Relaxed structures from a DFT study of As on Mg's site in MgF2 (P42/mnm)

They can include metastable forms and reference structures, such as a clean host or a free molecule. Learned potentials proposed many of the starting structures, and made any amorphous part.

A periodic cell (AsF52Mg25, atomic moments summing to 0.6 μB), relaxed in r2SCAN with forces of up to 0.20 eV/Å left:
78
Lattice="9.2388 0 -3.0447 0 4.6194 -9.1341 4.6194 9.2388 0" pbc="T T T"
Mg 6.926 6.929 -10.635
F 10.161 8.32 -10.641
F 8.336 10.137 -10.644
Mg 11.518 11.517 -10.617
F 10.15 12.941 -10.644
F 8.304 5.557 -10.355
Mg 4.636 9.256 -9.156
As 0.013 4.617 -9.133
Mg 4.614 4.628 -9.132
F 5.983 6.045 -9.113
F 10.659 6.034 -9.107
F 1.483 6.071 -9.136
F 3.243 7.852 -9.138
F 7.817 7.866 -9.114
Mg 9.236 9.221 -9.121
F 10.619 10.623 -9.12
F 6.013 10.678 -9.14
F 7.815 12.482 -9.138
F 12.434 12.454 -9.109
Mg 9.245 4.614 -8.972
F 12.95 10.167 -7.706
F 5.52 3.714 -7.626
F 3.711 5.533 -7.6
Mg 6.927 6.935 -7.604
Mg 2.353 6.958 -7.577
F 5.535 8.339 -7.641
F 10.153 8.323 -7.605
F 8.331 10.141 -7.617
F 3.713 10.158 -7.635
Mg 6.957 11.545 -7.595
Mg 11.534 11.55 -7.605
F 8.329 5.546 -7.524
F 0.973 3.654 -7.259
F 3.286 3.19 -6.069
F 7.802 3.262 -6.102
Mg 4.639 4.616 -6.089
F 6.027 6.016 -6.09
F 10.638 5.998 -6.097
F 7.852 7.839 -6.088
F 3.24 7.858 -6.081
Mg 9.24 9.239 -6.09
Mg 4.643 9.251 -6.141
F 6.077 10.593 -6.077
F 10.594 10.665 -6.11
Mg 9.236 4.605 -6.037
F 12.906 10.201 -4.918
F 5.55 8.31 -4.654
Mg 2.345 2.305 -4.574
Mg 6.922 2.31 -4.584
F 5.547 3.714 -4.561
F 3.725 5.533 -4.574
Mg 2.32 6.928 -4.567
Mg 6.951 6.921 -4.574
Mg 11.526 6.898 -4.601
F 10.169 8.323 -4.579
F 8.358 10.14 -4.553
F 0.929 3.689 -4.473
F 10.166 3.697 -4.544
F 8.344 5.516 -4.538
Mg 4.633 9.242 -3.207
F 1.443 1.402 -3.07
F 3.26 3.232 -3.059
Mg 4.642 4.634 -3.059
F 6.061 5.989 -3.064
F 3.219 7.822 -3.071
F 7.895 7.81 -3.064
F 6.063 1.373 -3.04
F 7.866 3.177 -3.039
Mg 9.242 4.6 -3.023
F 10.637 6.003 -3.042
F 12.398 7.784 -3.043
Mg 9.264 9.227 -3.047
F 5.574 8.299 -1.824
Mg 2.361 2.338 -1.562
F 3.728 0.914 -1.536
F 5.541 3.718 -1.534
F 3.717 5.535 -1.538
Mg 6.952 6.926 -1.543

A periodic cell (AsF52Mg25, charge -5), relaxed in r2SCAN with forces of up to 0.22 eV/Å left:
78
Lattice="9.2388 0 -3.0447 0 4.6194 -9.1341 4.6194 9.2388 0" pbc="T T T"
Mg 6.908 6.864 -10.728
Mg 11.662 11.683 -10.733
F 10.211 8.402 -10.633
F 8.39 10.18 -10.648
F 9.813 12.553 -10.415
F 8.656 6.347 -10.089
Mg 9.167 4.715 -9.316
Mg 4.58 4.599 -9.148
F 6.007 6.013 -9.086
F 1.554 6.067 -9.132
F 3.213 7.921 -9.138
Mg 9.254 9.263 -9.121
Mg 4.489 9.468 -9.101
F 6.191 10.56 -9.054
F 3.798 11.28 -9.117
F 12.429 12.504 -9.065
F 10.666 10.588 -9.022
F 7.728 12.521 -9.048
F 7.696 8.168 -8.923
F 5.454 3.68 -7.64
F 3.755 5.569 -7.619
F 8.381 5.646 -7.602
Mg 2.269 6.913 -7.609
Mg 6.902 7 -7.648
F 10.144 8.249 -7.646
F 5.42 8.323 -7.569
F 12.989 10.13 -7.582
Mg 6.93 11.543 -7.562
Mg 11.574 11.548 -7.595
F 8.434 10.238 -7.547
F 0.965 3.563 -7.321
F 3.548 9.982 -7.272
F 7.696 3.498 -6.291
Mg 4.637 4.644 -6.132
Mg 9.257 4.605 -6.144
F 10.695 5.916 -6.144
F 6.016 6.067 -6.14
F 7.701 7.925 -6.114
Mg 9.264 9.186 -6.106
F 10.667 10.607 -6.114
F 3.286 3.182 -6.032
F 1.602 5.868 -6.029
F 3.237 7.731 -6.026
Mg 4.626 9.145 -5.979
F 6.103 10.497 -6.048
F 8.675 1.67 -5.125
F 5.698 3.824 -4.806
F 9.868 7.925 -4.832
Mg 2.328 2.247 -4.572
F 0.882 3.615 -4.558
F 10.183 3.749 -4.58
F 3.819 5.468 -4.564
F 8.363 5.546 -4.614
Mg 6.936 6.896 -4.56
F 8.413 10.093 -4.583
Mg 6.957 2.199 -4.468
Mg 2.367 6.815 -4.524
Mg 11.714 7.02 -4.48
F 5.504 8.233 -4.51
F 3.117 3.198 -3.088
Mg 4.808 4.298 -3.051
Mg 9.276 4.639 -3.061
F 6.141 5.86 -3.059
F 10.649 5.993 -3.054
F 3.21 7.848 -3.111
F 7.852 7.78 -3.067
Mg 9.388 9.064 -3.05
F 6.218 10.462 -3.109
F 5.462 2.364 -3.042
F 7.804 3.39 -3.032
As 11.924 9.284 -3.025
Mg 4.592 9.283 -2.837
F 3.683 5.343 -1.863
F 5.59 8.155 -1.724
F 3.769 0.88 -1.543
Mg 2.288 2.26 -1.534
Mg 6.945 6.901 -1.489
F 5.603 3.842 -1.242
